HSE06 with spin-orbit coupling where it matters, at 300 K run on Ba2PbUO6 (Fm-3m) finished: HSE06 hole DOS mass = 6.27 m₀
band alignment (HSE06, as a correction to r2SCAN) run on double perovskite CaBa2TeO6, (100) facet (remark: from the mean of two faces 0.9 eV apart; about 1.5 eV less on a face of like energy) finished: HSE06 hole injection barrier from cubic SiC = -0.71 eV, HSE06 barrier height min(Φe, Φh) from SiC (cubic) for the most stable surface orientation = -0.71 eV
HSE06 run on Sr2BN2F (Pnma) finished: E_f = -1.88 eV atom⁻¹
r2SCAN run on Sn3HfO8 (P2) finished: ρ = 7.66 g/cm3, energy above the lowest-energy combination of other phases = 29 meV/atom, E_coh per atom = 5.56 eV atom⁻¹
r2SCAN+rVV10 run on Zn3Ba (Pmmn) finished: elongation of the equilibrium crystal habit = 1.06, flatness of the Wulff polyhedron = 1.06, area fraction of the dominant facet family in the Wulff shape = 38 %, area-averaged γ of the equilibrium crystal shape (ECS) = 0.79 J m⁻², E_f of a 5 nm nanoparticle = -0.064 eV atom⁻¹, equilibrium crystal shape (ECS) sphericity Ψ = 0.95
the study of a defect (r2SCAN, against HSE06's band edges) run on SrBaO2 (R-3m), O self-interstitial (O_i) finished: mid-gap defect formation energy in the most favourable chemical-potential limit = 1.15 eV, interstitial formation energy at mid-gap (elemental reference) = 0.05 eV
r2SCAN run on Hf2ReCu (Fm-3m) finished: bulk elastic modulus = 178 GPa
r2SCAN run on SrMg2As2 (P-3m1), (10-11) surface finished: VBM depth below vacuum = 3.93 eV
r2SCAN run on Hf3Cu4Ga4 (Immm) finished: E_f = -0.41 eV atom⁻¹
the study of a defect (r2SCAN+rVV10, along one configuration coordinate) run on HgAg2GeSe2S2 (C2), vanadium at the Ge position finished: full width at half height of the defect luminescence band at 300 K = 0.29 eV, HR factor of the defect = 8.6
the study of doping limits (r2SCAN, against HSE06's band edges) run on SrBa5O6 (C2/m) finished: EC − EF at the n-type doping limit = -0.57 eV, p-type doping limit above the VBM = 0.31 eV, lower of the n-type and p-type doping limits = -0.57 eV
RPBE run on Co (Im-3m), (211) facet finished: WF = 4.49 eV [measured: Co (phase not stated): work function 5 eV (typical literature value)]
r2SCAN run on Ni2As (P-62m), (11-21) facet, non-spin-polarized finished: surface energy per unit area = 0.92 J m⁻²
r2SCAN run on Co6H (P-31m) finished: E_f = 0.04 eV atom⁻¹
r2SCAN+U run on Fe4BeMg3P16O48 (P2) finished: E_f = -2.46 eV atom⁻¹
HSE06 run on V6Sr8O19 (Amm2) finished: calculated energy gap = 1.13 eV
r2SCAN run on PtCa (Cmcm), (111) facet finished: WF = 3.79 eV
band alignment in G0W0 (on r2SCAN's bands) run on Bi2SrO6 (P-31m), (0001) facet (remark: about 1.9 eV more on a face of like energy) finished: G0W0 ionization potential = 6.76 eV, EA (G0W0, most stable surface) = 3.65 eV
r2SCAN+rVV10 run on Zn2Au2Ba (I4/mmm), (110) facet finished: surface energy per unit area = 0.90 J m⁻²
r2SCAN+rVV10 run on Ni2ZrCaAs2 (P63/mmc), (10-13) facet, non-spin-polarized finished: surface energy per unit area = 1.51 J m⁻²
r2SCAN+rVV10 run on tetragonal CsPb2Cl5 (I4/mcm) finished: bulk elastic modulus = 21 GPa [measured: bulk modulus 13.1 GPa (tetragonal layered, single crystal, 300 K, high-pressure single-crystal X-ray diffraction)]
PBEsol run on VCdCuO4 (Cmcm), (100) facet finished: surface energy per unit area = 0.54 J m⁻²
r2SCAN run on Li2MgZn (F-43m) finished: bulk elastic modulus = 34 GPa
r2SCAN run on Ti5HfC3 (C2/m) finished: bulk elastic modulus = 147 GPa